Computed values

Task: estimate the PBEsol result for half-Heusler ZrNiGe [F-43m] (+3% biaxial strain in the (001) plane, other dimensions held) (remark: without LO-TO splitting).
Answer: maximum zone-center phonon frequency (no LO-TO splitting) 232 cm-1

Q: What does PBEsol give for rock-salt CaTe [Fm-3m]?
A: The Hill-averaged shear modulus GH is 25.37 GPa, the aggregate Young's modulus Y (VRH) is 62.99 GPa, the C11 is 94.09 GPa, the C12 is 13.85 GPa, the C44 is 18.51 GPa and the Poisson's ratio (Voigt–Reuss–Hill average) is 0.241.

Q: What does PBEsol give for BaSrHf2O6 [R3]?
A: The static dielectric constant ε0 is 13.9.

Task: estimate the PBEsol+D3(BJ) result for NaAgTe [Cmme] (remark: doubtful: it relaxed to a cell whose proportions differ from the given one's by over 8%).
Answer: calculated band gap Eg 0.84 eV

Task: estimate the r2SCAN result for CaZrPbO5 [P-1] (under uniaxial strain of +2.4% in the [100] direction).
Answer: volume 14.3 Å^3/atom

Task: estimate the LDA result for Ra2AuInO4 [P4/mmm] (+0.75% biaxial strain in the (110) plane).
Answer: calculated band gap Eg 0.94 eV

Q: What does PBEsol give for MgAs2 [I4122]?
A: The Hill-averaged shear modulus GH is 16.28 GPa, the aggregate Young's modulus Y (VRH) is 43.15 GPa, the C11 is 46.33 GPa, the C12 is 37.39 GPa, the C13 is 31.42 GPa and the C33 is 86.12 GPa.

Q: What does SevenNet-l3i5 (machine-learned potential) give for MgZnSe2 [R-3m] (-3.6% biaxial strain in the (10-10) plane, other dimensions held)?
A: The elastic strain energy is 27.74 meV per atom and the average in-plane stress (tensile positive) is -6.670 GPa.

Q: What does r2SCAN give for W2InGaO8 [Imm2] (under 3 GPa)?
A: The volume is 11.2 Å^3/atom.

Q: What does PBEsol give for Ba3Lu4O9 [R3] (-0.75% uniaxial strain along [1-100])?
A: The volume is 15.8 Å^3/atom.
Measurements on unstrained Ba3Lu4O9 (R3) find a volume of 16.24 Å³/atom (diffraction).

Q: What does LMBJ give for BaAs2Bi [C2/m]?
A: The electron effective mass m* is 0.33 m0.

Q: What does r2SCAN give for alpha-Pt2Si (-2.4% (100) biaxial strain) (remark: without LO-TO splitting)?
A: The maximum zone-center phonon frequency (no LO-TO splitting) is 364 cm-1.

Task: estimate the PBEsol result for MgSeO [P213].
Answer: birefringence Δn (ne − no) 0.000

Task: estimate the PET-OMat-S (machine-learned potential) result for AgGaSiSe4 [I-4].
Answer: volume 25.6 Å^3/atom

Task: estimate the r2SCAN result for ZrSn2C3 [Imm2].
Answer: electron effective mass m* 0.33 m0

Task: estimate the PET-OMat-S (machine-learned potential) result for La2TaNb3Ru4 [C222].
Answer: lowest zone-centre optic mode frequency (negative when imaginary) 67.98 cm-1

Q: What does MS-B86bl give for RuCoNiAl3 [P4mm]?
A: The volume is 12.3 Å^3/atom.

Q: What does MS-B86bl give for SrSnO3 [Imma] (under +6.75% shear between [001] and [100])?
A: The elastic strain energy is 11.39 meV per atom and the stress in shear is 4.128 GPa.

Task: estimate the AM05 result for Nb2CN [P3m1] (remark: doubtful).
Answer: mean magnitude of the group velocity on the Fermi surface 3.254 10⁵ m/s

Q: What does r2SCAN+rVV10 give for MoVTe4 [P-6m2]?
A: The lowest zone-centre optic mode frequency (negative when imaginary) is 22.69 cm-1.

Q: What does r2SCAN give for InTe-II (under +1.5% shear between [001] and [110])?
A: The average DOS within approximately ±0.2 eV of the Fermi level is 0.480 states/eV per atom, the mean magnitude of the group velocity on the Fermi surface is 9.459 10⁵ m/s, the elastic strain energy is 0.356 meV per atom and the stress in shear is 0.239 GPa.

Q: What does LAK give for Hf2Zr2CN3 [Pmm2] (using the Hf2Ti2CN3 cell parameters)?
A: The average DOS within approximately ±0.2 eV of the Fermi level is 0.263 states/eV per atom.

Q: What does SevenNet-0 (machine-learned potential) give for TlGa3Al2N6 [P3m1]?
A: The C44 is 60.53 GPa, the Poisson's ratio (Voigt–Reuss–Hill average) is 0.302, the aggregate compressional wave velocity VP is 6.434 km/s, the polycrystalline shear wave velocity is 3.427 km/s and the θD^el is 494.2 K.

Q: What does PBEsol give for chalcopyrite CdSnAs2 (under uniaxial strain of +2% in the [110] direction)?
A: The lowest zone-centre optic mode frequency (negative when imaginary) is 40.72 cm-1.

Task: estimate the r2SCAN result for BeHg3S4 [I-42m] (remark: without LO-TO splitting).
Answer: maximum zone-center phonon frequency (no LO-TO splitting) 490 cm-1

Q: What does PET-OMat-S (machine-learned potential) give for half-Heusler ScPdSb (+0.5% (001) biaxial strain)?
A: The volume is 21.7 Å^3/atom.

Q: What does HSE06 give for SrMoF6 [P312]?
A: The net magnetic moment μ is 0.25 Bohr magnetons per atom.

Task: estimate the r2SCAN result for In3GaAlP5 [Cm] (at 4 GPa).
Answer: a 13.23 Å, unit-cell edge length b 3.976 Å, lattice parameter c 9.769 Å, mass density 4.426 g/cm3, ⟨dNN⟩ 2.384 Å and shortest P–neighbor distance in the first coordination shell 2.325 Å

Q: What does LDA (VWN) give for Cu2NiPt [P4/mmm] (remark: doubtful: the average over energy may be far from the value at the Fermi level itself, and can even change the other way)?
A: The average DOS within approximately ±0.2 eV of the Fermi level is 1.256 states/eV per atom.

Q: What does PBEsol give for Sr6SnO8 [Fm-3m]?
A: The volume is 17.2 Å^3/atom.

Task: estimate the r2SCAN result for Ta3VMo2 [P4/mmm].
Answer: average DOS within approximately ±0.2 eV of the Fermi level 1.035 states/eV per atom, unscreened plasma energy averaged over polarisation directions 6.765 eV, Drude ħω_p (ab-plane component) 7.255 eV, intraband plasma energy for polarisation parallel to the c axis 5.657 eV, ρ × λ (directional average) 6.340 10⁻¹⁶ Ω m² and ρλ figure of merit for basal-plane transport 5.480 10⁻¹⁶ Ω m²

Q: What does r2SCAN+D3(BJ) give for Al4TeSeS2 [R3m]?
A: The volume is 24.8 Å^3/atom.